Within r2SCAN, TiZr2HfO8 [C222] (+2% (001) biaxial strain) is found to have a volume per atom of 13.7 Å³ per atom.
Sc2LaAlO6 [R3] (on the lattice of Sc2InAlO6) was studied in r2SCAN, where its harmonic average of the effective mass of holes over crystal directions equals 1.763 m_e.
A freestanding sheet of Re2Te3S was studied in PBE+SOC, where its D(E) averaged from about 0.2 eV below to about 0.2 eV above EF equals 0.242 states/eV per atom.
Rh3Ge2Se2 [R-3m] was studied in r2SCAN, where its D(E) averaged from about 0.2 eV below to about 0.2 eV above EF equals 0.370 states/eV per atom, its Hill-averaged shear modulus GH equals 57.91 GPa, its modulus of elasticity (Hill average) equals 149.5 GPa, its elastic stiffness constant C11 equals 198.5 GPa, its elastic stiffness constant C12 equals 76.79 GPa and its elastic stiffness constant C13 equals 75.99 GPa.
Co7Mo3Nb3 [R3m] (-1% [0001] uniaxial strain) was studied in LDA, where its D(E) averaged from about 0.4 eV below to about 0.4 eV above EF equals 1.164 states/eV per atom, its energy relative to the unstrained structure equals 1.835 meV/atom and its stress along the uniaxial loading direction (positive for tension) equals -4.489 GPa.
Within LDA, SnGe5 [C2/m] (-1% biaxial strain in the (001) plane) is found to have a volume per atom of 23.2 Å³ per atom.
Nb2LiNaO6 [R3] (+1% [0001] uniaxial strain) was studied in PBEsol, where its a-axis lattice constant equals 5.322 Å, its cell length c equals 13.94 Å, its ρ_calc equals 4.543 g cm⁻³, its mean NN distance equals 1.956 Å, its minimum first-shell distance around O equals 1.882 Å and its longest O–X distance (X = first-shell neighbor) equals 2.295 Å.
Within PET-OMat-S+D3(BJ) (machine-learned potential), Ga3InSe4 [P3m1] (+1.5% [11-20] uniaxial strain) is found to have an energy relative to the unstrained structure of 1.199 meV/atom and a stress along the uniaxial loading direction (positive for tension) of 1.026 GPa.
Within PBE+D3(BJ), VSn3S8 [P2/m] is found to have a calculated energy gap of 0.00 eV.
AgAsO3 [R3m] was studied in rSCAN, where its calculated energy gap equals 0.87 eV.
Within SevenNet-0 (machine-learned potential), TiZrBa2O6 [P4mm] is found to have a volume per atom of 14.5 Å³ per atom.
NbHfO4 [R-3m] was studied in RPBE+U, where its volume per atom equals 11.0 Å³ per atom.
Ge2Si3C3Sn2 [R3m] was studied in PBEsol, where its volume per atom equals 16.1 Å³ per atom.
Within vdW-DF-C09, MnP-type FeP [Pnma] (+3% biaxial strain in the (010) plane, other dimensions held) is found to have a largest local spin magnetic moment μ_spin of 0.662 Bohr magnetons. When unstrained FeP (MnP-type orthorhombic, helimagnetic, Pnma) is measured, the ordered moment is 0.37 μB (for Fe, neutron diffraction).
Within PET-MAD-S 1.6 (machine-learned potential), Mo3TiCN3 [P3m1] is found to have a Hill-averaged shear modulus GH of 156.8 GPa, a modulus of elasticity (Hill average) of 391.0 GPa, an elastic stiffness constant C11 of 429.9 GPa, an elastic stiffness constant C12 of 157.9 GPa, an elastic stiffness constant C13 of 155.8 GPa and an elastic stiffness constant C33 of 523.0 GPa.
Within MACE-MPA-0 (machine-learned potential), SrCaTa2O6 [I-42m] (remark: without LO-TO splitting) is found to have a top zone-centre optical mode of 676 cm^-1.
Mo2Nb2CAs3 [P3m1] was studied in SCAN, where its calculated energy gap equals 0.00 eV.
BiGaCd6 [R-3m] was studied in r2SCAN, where its calculated energy gap equals 0.00 eV.
cubic lanthanum indate was studied in HSE06@PBE, where its calculated minimum direct band gap equals 5.047 eV.
Within r2SCAN+rVV10, a sheet of ScTeCl (+1% uniaxial strain along a shortest lattice vector) is found to have a harmonic average of the effective mass of holes over crystal directions of 1.616 m_e.
TaAlS4 [I41md] was studied in r2SCAN, where its volume per atom equals 19.8 Å³ per atom.
Within PBEsol, Fe4Cr [C2/m] (ε = +3.6% along [001], all other strain components zero) (remark: doubtful) is found to have a D(E) averaged from about 0.2 eV below to about 0.2 eV above EF of 0.833 states/eV per atom, a spin polarization near the Fermi level of 26.66 %, a largest local spin magnetic moment μ_spin of 2.311 Bohr magnetons, an energy relative to the unstrained structure of 16.50 meV/atom and a stress along the uniaxial loading direction (positive for tension) of 12.77 GPa.
Within LDA (VWN), Ru2Ta4N3 [C2/m] is found to have a calculated energy gap of 0.00 eV.
Within LDA, A15 IrV3 [Pm-3n] is found to have a formation energy of -0.49 eV/atom.
AlGa3O6 [Cm] (4 GPa) was studied in PBE0@PBE, where its calculated minimum direct band gap equals 5.239 eV. Measurements on Al0.5Ga1.5O3 (alloy, monoclinic beta, C2/m) find a band gap of 5.15 eV (film, XPS energy loss onset).
Within PBEsol, a freestanding sheet of TaHfSe4 is found to have a formation energy of -1.02 eV/atom.
Within PBE+D3(BJ), MoSeTe [P-3m1] (-1.2% biaxial strain in the (0001) plane) is found to have an ε⊥ (normal to the (0001) plane) of 0.528 %.
Ga4AlAs5 [Cm] was studied in PBE, where its formation energy equals -0.37 eV/atom.
Pb3CuZr5 [P63/mcm] (2 GPa) was studied in PBE, where its a-axis lattice constant equals 8.732 Å, its cell length c equals 5.915 Å, its ρ_calc equals 9.704 g cm⁻³, its mean NN distance equals 2.851 Å, its minimum first-shell distance around Cu equals 2.701 Å and its longest Cu–X distance (X = first-shell neighbor) equals 2.957 Å.
Within PBEsol, PbGeO4 [Cmmm] is found to have a volume per atom of 11.7 Å³ per atom.
Mo3NbS3Se2Te3 [Pm] was studied in PBE+D3(BJ), where its minimum first-shell distance around Se equals 2.521 Å and its longest Se–X distance (X = first-shell neighbor) equals 2.542 Å.
KCdSb [P4/nmm] (+1.5% uniaxial strain along [110]) was studied in r2SCAN (remark: without LO-TO splitting), where its top zone-centre optical mode equals 143 cm^-1.